DFT results

tetragonal CsSrH2F (P4/mmm) | SOGGA | volume: 21.7 A^3/atom
InGaBSb3 (Cc) | GGA-PBEsol | volume: 26.0 A^3/atom
rhombohedral Mg2Hg2ZnS5 (R3m), -1.5% (11-20) biaxial strain | r2SCAN+rVV10 | volume: 22.7 A^3/atom
CoB (P63/mmc) | r²SCAN | volume: 8.0 A^3/atom [observed: CoB (Pnma): volume 7.86 Å³/atom (diffraction)]
rock-salt barium polonide | HSE | volume: 46.3 A^3/atom
tetragonal Fr4Na4Te3Se (I4mm), [110] axis strained uniaxially by +2% | HISS | volume: 40.3 A^3/atom
double perovskite Sr2AlTaO6 (Fm-3m), -2.4% uniaxial strain along [001] | HSE | volume: 11.6 A^3/atom
rhombohedral magnesium telluride (R-3m), +1% (0001) biaxial strain | r2SCAN+D3(BJ) | volume: 33.3 A^3/atom [observed: unstrained MgTe (P63mc): volume 32.42 Å³/atom (diffraction)]
orthorhombic Ba2CuAgGe6 (Amm2) | SOGGA11 | volume: 22.9 A^3/atom
cubic Li3In (Fm-3m), pressure: 3 GPa | r2SCAN+D3(BJ) | volume: 16.0 A^3/atom
rhombohedral Sc2In2AlN5 (R-3m), pressure: 1.5 GPa | SOGGA | volume: 11.0 A^3/atom
ZrW2C (P63/mmc) | GGA-PBEsol | volume: 14.7 A^3/atom
tetragonal Ti2PtPd (P4/mmm) | GGA-PBEsol | volume: 14.9 A^3/atom
orthorhombic Zr2FeRh (Cmmm) | HSE (remark: doubtful) | volume: 17.5 A^3/atom
monoclinic Mg2Si2PSbAs2 (C2) | r2SCAN+rVV10 | volume: 24.0 A^3/atom
tetragonal Zn2GaAl2 (I4/mmm) | vdW-DF-cx | volume: 17.7 A^3/atom
cubic MgHfPd2 (Fm-3m) | GGA-PBEsol | volume: 16.7 A^3/atom
tetragonal ZnCdS2 (I-42d) | GGA-PBEsol | volume: 21.8 A^3/atom
tetragonal potassium bromoplatinite (P4/mmm) | PET-MAD-S 1.6 (machine-learned potential) | volume: 33.6 A^3/atom
cubic K3TaS4 (I-43m) | HSE | volume: 29.9 A^3/atom [observed: K3TaS4 (Pnma): volume 29.71 Å³/atom (293 K, diffraction)]
InZr3 (I4/mmm) | HISS | volume: 22.6 A^3/atom [observed: InZr3 (Pm-3m): volume 22.18 Å³/atom (diffraction)]
orthorhombic Ba2La2AgAuSe2Te4 (Amm2) | GGA-PBEsol | volume: 30.5 A^3/atom
tetragonal AlB4N5 (I-4), pressure: 6 GPa | BEEF-vdW | volume: 6.7 A^3/atom
orthorhombic Cu2CdSiS2Te2 (Fmm2) | r²SCAN | volume: 23.3 A^3/atom